| Crystal | Space group | System | observed | Functional | Remark | Energy of formation [eV/atom] |
|---|---|---|---|---|---|---|
| InAg3Y4 | P4/mmm | - | - | DFT (r2SCAN) | - | -0.42 |
| NbPt4SSe9 | P3m1 | - | - | hybrid DFT (HSE06) | doubtful: it includes the strain energy of another functional's geometry | -0.57 |
| Zr4RuAu | P4/mmm | - | - | mBEEF | doubtful: it includes the strain energy of another functional's geometry | -0.51 |
| Re3Pt12Ni | P4/mmm | - | - | DFT (r2SCAN) | - | 0.03 |
| Sn2MnReO6 | Fm-3m | - | - | DFT-PBEsol | doubtful | -1.32 |
| BiCa2I | P4/mmm | - | - | PET-OMat-S (machine-learned potential) | - | -1.11 |
| SnSr6SiNF | F-43m | - | - | vdW-DF3-opt1 | - | -1.21 |
| Pb3Hg2S4Te | Imm2 | - | - | hybrid DFT (HSE06) | - | -0.25 |
| PbGe6Se3Te4 | R3m | - | - | TM | doubtful: it includes the strain energy of another functional's geometry | -0.15 |
| ordered Hg0.5Cd0.5Se0.5Te0.5 | P3m1 | - | - | DFT (LDA) | doubtful: it includes the strain energy of another functional's geometry | -0.24 |
| MnRu5Ga4 | P4/mmm | - | - | MACE-MPA-0 (machine-learned potential) | - | -0.28 |
| Hf2CSb | P63/mmc | - | - | TPSS | - | -0.86 |
| CuUKTe3 | Cmcm | - | - | MACE-MPA-0 (machine-learned potential) | - | -0.73 |
| AgCNTe | Pnnm | - | - | MACE-MPA-0 (machine-learned potential) | - | 0.30 |
| Ti5NbCo6 | Immm | - | - | hybrid DFT (HSE06) | - | -0.09 |
| Sc2Te3 (scandium(III) telluride) | Fddd | - | - | optB88-vdW | doubtful: it includes the strain energy of another functional's geometry | -1.33 |
| ordered In0.5Ga0.5Se0.25Te0.75 | Fmm2 | - | - | LAK | doubtful: it includes the strain energy of another functional's geometry | -0.34 |
| ordered ReS0.5Se1.5 | P3m1 | - | - | rev-vdW-DF2 | doubtful: it relaxed to a cell whose proportions differ from the given one's by over 8% | -0.17 |
| FeCoYGe2 | I-4m2 | - | - | LAK | doubtful: it includes the strain energy of another functional's geometry | -0.23 |
| K2TeCl4Br2 | I4/mmm | - | - | WC | doubtful: it includes the strain energy of another functional's geometry | -1.25 |
| Cu4Sn2BiSb | F222 | - | - | DFT-PBEsol | doubtful: the cell's symmetry or starting geometry may have kept it from a lower structure | 0.18 |
| MgGeO2 | I4mm | - | - | RPA@r²SCAN | doubtful: it includes the strain energy of another functional's geometry | -1.91 |
| Hf5Se4 | I4/m | - | - | DFT-PBEsol | - | -1.02 |
| GeS2 (germanium disulfide) | Pa-3 | - | GeS2 (P21/c): formation enthalpy -125 kJ/mol (at 298 K, by fluorine bomb calorimetry) | PET-OMat-S (machine-learned potential) | doubtful: it includes the strain energy of another functional's geometry | 0.10 |
| ordered NaPt2Se0.5S2.5 | Cm | - | - | PET-OMat-S (machine-learned potential) | - | -0.62 |
| Hf4Si2CO | P-3m1 | - | - | optB86b-vdW | - | -1.15 |
| Nb8Pb | I4/mmm | - | - | PET-OMAD-S (machine-learned potential) | - | 0.08 |
| Ba2CaAu | Pmmn | - | - | SG4 | doubtful: it includes the strain energy of another functional's geometry | -0.29 |
| ordered Al0.5Ga0.5Se | Cm | - | - | SevenNet-l3i5+D3(BJ) (machine-learned potential) | - | -0.62 |
| ReTiV2S8 | Pm | - | - | DFT (r2SCAN) | doubtful: it includes the strain energy of another functional's geometry | -1.03 |
| SbB4P5 | R3m | - | - | MS-B86bl | doubtful: it includes the strain energy of another functional's geometry | -0.24 |
| CaMgAg3AuIn2 | R3m | R3m order with 50% unlike pairs | - | DFT (r2SCAN) | doubtful: it includes the strain energy of another functional's geometry | -0.31 |